DFT results

Crystal & Space group & Case & Method & Remark & Result & measured \\
\hline
Ga$_{4}$Al$_{3}$P$_{7}$ & R3m & - & PBEsol & without LO-TO splitting & top zone-centre optical mode 462 cm-1 & - \\
Cs$_{2}$Hg$_{2}$Br$_{2}$I$_{3}$Cl & Pm & - & PBEsol+D3 & doubtful & direction-averaged hole mass m$_{h}$ (harmonic mean) 2.114 m₀ & - \\
wurtzite CdTe & - & at 2 gigapascals & HSE06 & - & average volume per atom 33.8 Å³ per atom & CdTe (F-43m) at ambient pressure: volume = 34.01 Å³/atom (diffraction) \\
LaInSe$_{2}$ & Amm2 & - & PET-OMAD-S (machine-learned potential) & - & Hill shear modulus 25.10 GPa; polycrystalline Young's modulus (Hill) 65.04 GPa; Poisson's ratio (Voigt–Reuss–Hill average) 0.295; polycrystalline longitudinal sound velocity 3.614 km s⁻¹; aggregate shear-wave velocity V$_{S}$ 1.947 km s⁻¹; θ$_{D}$ from elastic constants 219.0 K & - \\
ZrCuSn & P6$_{3}$/mmc & - & LDA & - & density of states N(E) averaged over approximately E$_{F}$ ± 0.2 eV 0.394 states/eV per atom & - \\
TaCoGe & P4/nmm & - & HSE06 & - & density of states N(E) averaged over approximately E$_{F}$ ± 0.2 eV 0.247 states/eV per atom & - \\
CaGa4 & I4/mmm & on the lattice of BaGa4 & LDA & - & density of states N(E) averaged over approximately E$_{F}$ ± 0.2 eV 0.284 states/eV per atom & - \\
CaMnCr$_{4}$Se$_{8}$ & F$\bar{4}$3m & +1% [111] uniaxial strain & r2SCAN & - & total magnetic moment per atom 1.21 Bohr magnetons per atom & - \\
SnSi$_{3}$Ge$_{2}$N$_{8}$ & Pm & - & PBEsol & doubtful & direction-averaged hole mass m$_{h}$ (harmonic mean) 1.558 m₀ & - \\
Ir$_{5}$Ni & P4/mmm & (110) plane strained biaxially by -2% & BEEF-vdW & - & average volume per atom 13.7 Å³ per atom & - \\
SrPbWMoO$_{8}$ & I$\bar{4}$ & fixed BaSrWMoO$_{8}$ cell & HSE06+BSE & - & binding energy of the first direct exciton 1.331 eV; energy of the lowest optically active exciton 3.718 eV; refractive index at 589 nm including excitonic effects 2.188 & - \\
Al$_{3}$Rh$_{3}$NiPd$_{2}$Zn$_{3}$ & Imm2 & - & r2SCAN & - & density of states N(E) averaged over approximately E$_{F}$ ± 0.4 eV 0.375 states/eV per atom; highest Γ-point phonon frequency of the simulation cell 312.1 cm-1 & - \\
VAu$_{4}$ & C2/m & - & BEEF-vdW & - & total magnetic moment per atom 0.00 Bohr magnetons per atom & VAu4 (phase not stated): saturation moment per atom = 0.166 μB (4.2 K, at 44 kOe, ordered by annealing under compression) \\
BiSbO4 & I41/a & - & HSE06 & - & computed band gap E$_{g}$ 3.79 eV & - \\
TeSe$_{2}$ & C2 & +1.6% [010] uniaxial strain & optB86b-vdW & doubtful: it relaxed to a cell whose proportions differ from the given one's by over 8% & lowest optical phonon frequency at Γ (imaginary shown as negative) 99.15 cm-1 & - \\
SrAuSF & P4/nmm & - & DD-RSH-CAM & - & computed band gap E$_{g}$ 2.00 eV & - \\